Computed values

| formula | system | method | computed smallest direct gap [eV] | expt. |
|---|---|---|---|---|
| scheelite-type LuVO₄ | under biaxial strain of +1% in the (110) plane, other dimensions fixed | HSE06 | 4.141 | LuVO4 (I41/amd): optical gap = 3.76 eV (at an unstated temperature, by optical absorption, on a single crystal) |